First-principles data

compound, symmetry, case, theory, mean atomic volume [Å³/atom], experiment
Pt5Al, P4/mmm, -, DFT (PBEsol), 14.7, -
SnGeSi, P3m1, -, SevenNet-l3i5 (machine-learned potential), 26.0, -
calcium molybdenum oxide (CaMo2O4), Cmcm, -, r²SCAN+D3(BJ), 11.2, -
Ga5P2As2Sb, R3m, -, r²SCAN+SOC, 22.9, -
Bi6O8S, R-3, -, SevenNet-0 (machine-learned potential), 18.9, -
lanthanum platinum selenide (La2PtSe), R-3m, -, DFT (LDA), 26.8, -
Hf3Sc5In intermetallic, Imm2, -, hybrid DFT (HSE06), 23.4, -
Hf3TaIn8 intermetallic, I4/mmm, -, DFT (r2SCAN), 22.8, -
Sb4Se3, R-3m, -, HSE06+D3(BJ), 26.4, -
zirconium titanium bismuth antimonide (Zr2Ti2BiSb), I4mm, -, HSE12s, 20.9, -
inverse perovskite SnCa3O, -, (110) in-plane biaxial strain of +1.5%, DFT (LDA), 21.7, unstrained SnCa3O (Pm-3m): volume = 22.59 Å³/atom (diffraction)
GaSeCl, P2_1/m, -, BEEF-vdW, 30.3, -